{"compound": "Y5Ge3C", "space_group": "P63/mcm", "system": "(10-12) surface", "method": "DFT-r2SCAN", "vacuum work function [eV]": 3.3}
{"compound": "Ni5O6", "space_group": "C2/m", "method": "DFT-r2SCAN", "formation energy [eV per atom]": -1.1}
{"compound": "wolframite InTaO4", "space_group": "P2/c", "method": "DFT-HSE06", "theoretical energy band gap [eV]": 5.3}
{"compound": "LiZn3Ga", "space_group": "Cmcm", "method": "DFT-r2SCAN", "width of the photon-energy range with indefinite permittivity [eV]": 0.00, "CIELAB chroma": 3, "L* colour parameter": 85.5, "color coordinate a*": -1, "b*": -3, "minimum plasma energy over polarizations [eV]": 5.47}
{"compound": "YAlO3", "space_group": "Pnma", "method": "r2SCAN+rVV10", "r2SCAN Boltzmann-transport lattice thermal conductivity κ_l along the best-conducting direction at 300 K [W/(m·K)]": 13.01, "increase in lattice thermal conductivity on isotopic purification at 300 K (dispersion-corrected r2SCAN) [%]": 0.27}
{"compound": "barium cerate", "space_group": "Pnma, No. 62", "method": "DFT-r2SCAN", "magnetic moment [μB/atom]": 0.0}
{"compound": "Zn2TeS", "space_group": "I-42d", "system": "temperature: 300, mass of: S, mass: 127.6", "method": "Boltzmann equation in r2SCAN, with S's mass set to 127.6", "average lattice thermal conductivity at 300 K (BTE, r2SCAN) with the atomic mass of one element changed [W/(m·K)]": 14.17, "lattice thermal conductivity along the most conductive direction at 300 K (BTE, r2SCAN, atomic mass of one element changed) [W/(m·K)]": 14.24, "lattice thermal conductivity along the least conductive direction at 300 K (BTE, r2SCAN, one element's atomic mass modified) [W/(m·K)]": 14.03, "κ_lat anisotropy ratio (max/min) at 300 K from the r2SCAN phonon BTE with mass substitution on a single element": 1.01, "κ_lat (avg., isotopically pure, 300 K, r2SCAN-BTE, mass of one element modified) [W/(m·K)]": 14.64, "average phonon linewidth-to-frequency ratio at 300 K from the r2SCAN Boltzmann transport equation with the mass of one element modified [%]": 0.79}
{"compound": "Pr4N3", "space_group": "R-3m, No. 166", "method": "DFT-PBEsol", "density [g/cc]": 7.06, "E_compound − E_competing phases [meV per atom]": -3, "electronic density of states at the Fermi level N(E_F) [per eV per atom]": 0.39}
{"compound": "Th2Ge", "space_group": "I4/mcm, No. 140", "system": "(1 1 1) surface plane", "method": "DFT-r2SCAN", "surface energy γ [J/m²]": 1.4}
{"compound": "Ti6C5", "space_group": "C2/m, No. 12", "method": "DFT-r2SCAN", "electron-phonon resistivity at 300 K [uOhm cm]": 16}
{"compound": "Mo2MnB2", "space_group": "P4/mbm, No. 127", "system": "(2 2 1) surface plane", "method": "DFT-r2SCAN", "surface energy γ [J/m²]": 3.3}
{"compound": "hexagonal gadolinium indate", "method": "DFT-r2SCAN", "highest longitudinal piezoelectric charge constant [pC/N]": 0.3, "maximum longitudinal piezoelectric constant e_33 [C/m²]": 0.01, "maximum effective transverse piezoelectric coefficient e31,f [C/m²]": 0.06, "hydrostatic piezoelectric coefficient d_h [pC/N]": 0.3, "lowest principal piezoelectric d coefficient (E ∥ polar axis) [pC/N]": -0.3, "highest piezoelectric charge constant in shear [pC/N]": 0.4}
{"compound": "LaYO2(O2)", "space_group": "P2_1/m, No. 11", "system": "(1 0 0) surface plane", "method": "DFT-r2SCAN", "ionization potential (IP) [eV]": 5.6}
{"compound": "NbS2Cl2", "space_group": "C2/m", "method": "r2SCAN+rVV10", "V/N [Å3/atom]": 22, "measured": "volume = 21.75 Å³/atom (diffraction)"}
{"compound": "half-Heusler NdPdBi", "method": "DFT-r2SCAN", "r2SCAN Boltzmann-transport lattice thermal conductivity κ_l along the best-conducting direction at 300 K [W/(m·K)]": 4.74}
{"compound": "Ti4SiN2", "space_group": "Cmcm", "method": "DFT-PBEsol", "density [g/cc]": 4.96, "E_compound − E_competing phases [meV per atom]": 49, "electronic density of states at the Fermi level N(E_F) [per eV per atom]": 0.51}
{"compound": "AgIn2AsTe2", "space_group": "Cc, No. 9", "system": "temperature: 300", "method": "r2SCAN+rVV10", "κ_L,c(300 K) from DFT (r2SCAN) + phonon BTE [W/(m·K)]": 1.99}
{"compound": "Al2SiTe", "space_group": "C2/m", "method": "r2SCAN+rVV10", "theoretical Kane energy parameter of the lowest vertical band-to-band transition [eV]": 0.00}
{"compound": "rock-salt yttrium monotelluride", "space_group": "Fm-3m, No. 225", "method": "DFT-r2SCAN", "G [GPa]": 26, "Young modulus [GPa]": 69}
{"compound": "pyrochlore Lu2V2O7", "space_group": "Fd-3m", "method": "DFT-HSE06", "theoretical energy band gap [eV]": 2.1}
{"compound": "NdMgCu4", "space_group": "F-43m, No. 216", "method": "r2SCAN, from the optical spectrum", "Drude plasma frequency [eV]": 4.39}
{"compound": "Ni3SeO6", "space_group": "R3, No. 146", "system": "(0001) surface plane", "method": "r2SCAN+U", "remark": "may be polar", "surface energy γ [J/m²]": 1.0}
{"compound": "Li8TiO6", "space_group": "P6_3cm, No. 185", "method": "DFT-r2SCAN", "formation energy [eV per atom]": -2.3}
{"compound": "Si2Se", "space_group": "Cmcm, No. 63", "system": "(0 1 0) surface plane", "method": "r2SCAN+rVV10", "surface energy γ [J/m²]": 0.1}
{"compound": "ordered InSb0.5As0.5", "space_group": "I-42d, No. 122", "method": "Boltzmann equation in r2SCAN+rVV10", "r2SCAN+vdW average phonon linewidth-to-frequency ratio at 300 K [%]": 1.2}
{"compound": "Mg3TaIr4", "space_group": "P4/mmm, No. 123", "method": "DFT-r2SCAN", "G [GPa]": 105, "Young modulus [GPa]": 267}
{"compound": "antiperovskite Er3AlC", "system": "(1 1 0) surface plane", "method": "DFT-r2SCAN", "surface energy γ [J/m²]": 1.5}
{"compound": "Ca3Cu4Si4", "space_group": "Immm, No. 71", "method": "r2SCAN with the coupling to phonons", "Sommerfeld constant γ from r2SCAN [mJ/(mol K²)]": 13.16}
{"compound": "La4Cu", "space_group": "I4/m", "method": "PBEsol, harmonic", "lowest Γ-point optical phonon frequency (PBEsol, negative if imaginary) [cm⁻¹]": 56, "highest zone-centre vibrational frequency in PBEsol neglecting LO–TO splitting [cm⁻¹]": 102, "lowest phonon frequency at cell-doubling q-points (PBEsol, negative if imaginary) [cm⁻¹]": 23, "PBEsol minimum phonon frequency ω_min (negative if imaginary, otherwise set to 0) [cm⁻¹]": 0, "ω_max (PBEsol phonons) [cm⁻¹]": 118, "PBEsol mean phonon frequency ⟨ω⟩ [cm⁻¹]": 68}
{"compound": "Ag2HgGeTe2Se2", "space_group": "C2, No. 5", "method": "r2SCAN+rVV10", "formation energy [eV per atom]": -0.1}
{"compound": "Mg2InSbN4", "space_group": "Pc, No. 7", "method": "DFT-r2SCAN", "V/N [Å3/atom]": 14}
{"compound": "Y8Ge5Sb", "space_group": "I-4, No. 82", "method": "DFT-r2SCAN", "formation energy [eV per atom]": -1.0}